First-principles data

crystal  space group  method  remark  volume [Å^3/atom]  experimental value
AgCuPd₃Sr  P6₃/mmc, #194  PBEsol  -  18.1  -
Ir₃Pt  I4/mmm, #139  r2SCAN  -  14.5  -
Ag4Cd2SnPbTe8  Amm2  r2SCAN  -  34.3  -
Li2PbMnCl6  R-3  PBEsol  -  23.3  -
Y6Ru5Ag  Immm  PET-MAD-S 1.6 (machine-learned potential)  -  20.0  -
As₂BiY₃  P3̄m1, #164  PBEsol  -  25.7  -
Ag₂CaMg₅  Immm, #71  PBEsol  -  22.6  -
Ca2Sc2AlSe6  C2/m  SG4  -  23.3  -
CoInTi₂  C2/m, #12  PET-OMat-S (machine-learned potential)  -  16.9  -
Sr2MoO4  Fmmm  PBEsol  -  13.8  -
chalcopyrite BCuS₂  -  PBEsol  -  13.8  -
Ga₂MnNi₃  P3̄m1, #164  r2SCAN  -  12.0  -
CoHf₁₂Pt₃  Fm3̄, #202  MACE-MPA-0 (machine-learned potential)  -  19.6  -
Nb₅Sn  Cmmm, #65  r2SCAN  -  18.5  -
Zr4Ta2NbVGe4  C2/m  PET-OMAD-S (machine-learned potential)  -  17.8  -
Pt₂Rh₇  P3̄1m, #162  PET-MAD-S 1.6 (machine-learned potential)  -  14.1  -
WMoSTeSe2  Cm  HSE06+D3  -  21.1  -
Cs2IrCl4Br2  I4/mmm  PBEsol  -  30.1  -
antiperovskite Fe₃NNi  -  PBEsol  -  10.2  -
KNaO₂Zn  C2/c, #15  r2SCAN+D4  -  14.8  KNaO2Zn (P21/c): volume = 15.13 Å³/atom (diffraction)
FLuO₃Se  P2₁/m, #11  PBEsol  -  15.8  -
MnPt7Si2  I4/mmm  PBEsol  not the ground state  15.0  -
GaAl4P4As  Cm  HSE06  -  20.9  -
LaSn₄Y₃  Cm, #8  r2SCAN  -  28.8  -
La3NOS2  C2/m  PBEsol  -  22.3  -
AsSe₃Sn  R3m, #160  rev-vdW-DF2  -  24.5  -
LuNaOS  Fdd2, #43  HSE06  doubtful: the cell's symmetry or starting geometry may have kept it from a lower structure  17.3  -
FeGeHf  P4/nmm, #129  r2SCAN  -  15.6  -
Br₆Pb₂Sr  C2/m, #12  r2SCAN+rVV10  -  35.5  -
SnGe2SiSe7S  P1  revPBE0  -  30.1  -
MgZr2N  R3m  PBEsol  -  17.7  -
Pt₂S₆SeTeTi₂  P1, #1  vdW-DF3-opt1  -  19.8  -